Ga2In2B2AsSb5 (No. 25), under an applied pressure of 1.5 GPa by MS-PBEl -> theoretical bandgap 0.00 eV
CoAl5 (No. 123) by MS2 -> theoretical bandgap 0.00 eV
K4LiCuAsBi (No. 8) by HSE06 hybrid DFT -> theoretical bandgap 1.27 eV
C14H16Cu2N8S4 (No. 2), under an applied pressure of 1.5 GPa by HSE06+D3(BJ) -> theoretical bandgap 2.12 eV
Hf5MoCu2 (I4/mmm) by r2SCAN meta-GGA -> theoretical bandgap 0.00 eV
Cd2Sn2HgTe5 (No. 8) by HSE06 hybrid DFT -> theoretical bandgap 0.00 eV
BaCa2Sn (No. 63), (001) in-plane biaxial strain of -0.8% by HSE06 hybrid DFT -> theoretical bandgap 0.00 eV
ZrSeTe (No. 12), uniaxially strained by +0.8% along [010] by r²SCAN+D3(BJ) -> theoretical bandgap 0.00 eV
Sn3HfSSe7 (No. 8) by HSE06 hybrid DFT -> theoretical bandgap 0.52 eV
Zr2Ti5C3N4 (No. 160) by r2SCAN meta-GGA -> theoretical bandgap 0.00 eV
Zr2Mo3Ni (No. 166) by rVV10 -> theoretical bandgap 0.00 eV
Y7Ni2TeSe (No. 44), uniaxially strained by -1% along [001] by HSE06 hybrid DFT -> theoretical bandgap 0.00 eV
Hf4AuCuC2 (No. 187) by DFT (PBEsol) -> theoretical bandgap 0.00 eV
beta-HgS (F-43m), -2.4% uniaxial strain along [111] by HSE06 hybrid DFT -> theoretical bandgap 0.40 eV; vs experimental value: HgS (F-43m): optical gap = 0.54 eV (film, absorption edge from transmission and reflection)
RuPtP (F-43m) by HSE03 -> theoretical bandgap 0.00 eV
C34H44 (No. 2), under an applied pressure of 1.5 GPa by evGW0@r²SCAN -> theoretical bandgap 3.32 eV
Cd4SiGe3N8 (P-4) by DFT (PBEsol) -> theoretical bandgap 1.10 eV
Ag2CuAsS4 (No. 5) by M06-SX -> theoretical bandgap 1.64 eV
BaPbAl4Se4Te4 (C222) by GW (G0W0 from HSE06) -> theoretical bandgap 2.72 eV
ordered Si0.5Ge0.5C (No. 156), under an applied pressure of 4 GPa by r2SCAN meta-GGA -> theoretical bandgap 2.05 eV
YTi3N4 (No. 194) by HSE06 hybrid DFT -> theoretical bandgap 0.00 eV
MnFe8Pd2Ni (Pmm2) by r2SCAN meta-GGA -> theoretical bandgap 0.00 eV
Pt3In (No. 139), uniaxially strained by +2.4% along [110] by HSE06 hybrid DFT -> theoretical bandgap 0.00 eV; vs experimental value: unstrained Pt3In (Cu3Au type, Pm-3m): band gap = 0 eV (a metal, no gap)
ordered Hg0.4Mg0.6S0.2Se0.8 (No. 160), uniaxially strained by +1.6% along [0001] by MS0 -> theoretical bandgap 0.40 eV
Y2PdZnO6 (No. 148) by HSE06 hybrid DFT -> theoretical bandgap 3.37 eV
Cd3SbI3 (No. 221) by sX-LDA -> theoretical bandgap 0.00 eV
FeCoSi (No. 62), (010) in-plane biaxial strain of +1.2% by HSE06 hybrid DFT -> theoretical bandgap 0.00 eV
BaAgNiAl5 (No. 12), uniaxially strained by -1.5% along [010] by DFT (PBEsol) -> theoretical bandgap 0.00 eV
YSH (No. 187) by DFT (PBEsol) -> theoretical bandgap 1.45 eV
HgN6 (No. 14), (100) in-plane biaxial strain of +1.5% by r²SCAN+D3(BJ) -> theoretical bandgap 2.71 eV
tetradymite-type Sb2SeTe2 (R-3m) by HSEsol -> theoretical bandgap 0.24 eV; vs experimental value: band gap = 0.34 eV (296 K, optical transmission)
Hf3ZrO8 (P-4m2) by DFT (PBEsol) -> theoretical bandgap 4.24 eV